Computed values

Formula & Symmetry & System & Theory & Result & measured \\
\hline
TiGaSn & P1 & - & r²SCAN & volume 21.2 Å³/atom & - \\
monoclinic Sn₆Ag₃As & P2₁/m & - & r²SCAN & energy of formation 0.06 eV/atom & - \\
monoclinic Au₂Co₂Se₅ & P2₁/m & - & a learned potential, harmonic, on a structure that the potential relaxed and DFT didn't & lowest optical phonon at Γ (negative if imaginary) by a learned potential 29 cm⁻¹; highest phonon at Γ without the LO shift by a learned potential 337 cm⁻¹; lowest phonon among the waves that double the cell (negative if imaginary) by a learned potential 13 cm⁻¹; most imaginary phonon (negative, or 0 if there is none) by a learned potential 0 cm⁻¹; top of the phonon spectrum by a learned potential 338 cm⁻¹; mean phonon frequency by a learned potential 177 cm⁻¹ & - \\
tetragonal HgNaAs & P4/nmm & - & r²SCAN & net moment 0.00 μB/atom & - \\
orthorhombic Fe₅LaP₃ (021) & Cmcm & - & r²SCAN & work function 3.51 eV & - \\
hexagonal Al₂GeSb₂ & P6₃/mmc & - & r2SCAN+rVV10 & energy of formation 0.15 eV/atom & - \\
pyrite-type nickel disulfide & - & - & r2SCAN+rVV10 & density 4.49 g/cm³; cohesive energy 4.15 eV/atom & density = 4.45 g/cm³ (vaesite, pyrite type, X-ray density from cell) \\
orthorhombic CrTiB₃ & Cmcm & no spin & r²SCAN & density 5.24 g/cm³; cohesive energy 6.13 eV/atom; states at Fermi level 0.412 per eV per atom & - \\
hexagonal AlSc₂FeCoO₇ & P6₃mc & - & r2SCAN+U & net moment 0.00 μB/atom & - \\
monoclinic Ta₂Se₃ & P2₁/m & - & r2SCAN+rVV10 & net moment 0.00 μB/atom & - \\
Fe9Si & I41/a & - & r²SCAN & volume 11.6 Å³/atom & - \\
tetragonal BeMg₄Li₂Se₆ (112) & I4̄ & - & r²SCAN & surface energy 0.35 J/m2 & - \\
cubic iron diselenide (FeSe₂) & Pa3̄ & (110) facet, no spin & r2SCAN+rVV10 & surface energy 1.52 J/m2 & - \\
alpha-VSr₂O₄ & - & - & r2SCAN+U & calculated band gap 0.84 eV & VSr2O4 (I4/mmm): band gap = 0.2 eV (film, optical conductivity) \\
monoclinic Fe₁₈O₂₇·2H₂O & C2 & - & r2SCAN+U+rVV10 & density 4.81 g/cm³; energy above competing phases 43 meV/atom & - \\
Heusler AlAu₂Sc & - & - & r²SCAN & net moment 0.00 μB/atom & - \\
monoclinic Al₂₀Fe₁₈Si & P2/m & - & r²SCAN & calculated band gap 0.00 eV & - \\
rhombohedral AlFe₃O₆ & R3 & - & HSE06 & largest atomic moment 3.96 μB; magnetisation 0.60 T; lead of parallel spins over the best other order -158 meV per magnetic atom & - \\
Li7NiPd12B4 & R3 & double counting: fixed, bands: pbesol, kelvin: 600 & PBEsol+DMFT at 600 K with a fixed double counting, paramagnetic & mass enhancement by DMFT 1.30; electronic heat capacity coefficient γ by DMFT, per formula unit 29.0 mJ/(mol K²); paramagnet's largest lasting local moment along one axis by DMFT 0.50 μB; largest instantaneous local moment along one axis by DMFT 1.00 μB & - \\
tetragonal Ti₂GaSiN₅ & I4₁/amd & - & r²SCAN & volume 10.3 Å³/atom & - \\
tetragonal CuCaF₄ & I4/mcm & - & r2SCANh & band gap by r2SCANh 4.21 eV; excess of the least direct gap over the band gap by r2SCANh 0.05 eV & - \\
monoclinic La₄SbO₄I & C2/m & - & r²SCAN & bulk modulus 66 GPa & - \\
orthorhombic GaMgTlF₆ & Imma & - & G0W0 from HSE06 & least direct gap by G0W0 from HSE06 9.55 eV; excess of the least direct gap over the band gap by G0W0 from HSE06 0.01 eV & - \\
tetragonal MnBaSb₂ (101) & I4/mmm & - & r²SCAN & surface energy 0.62 J/m2 & - \\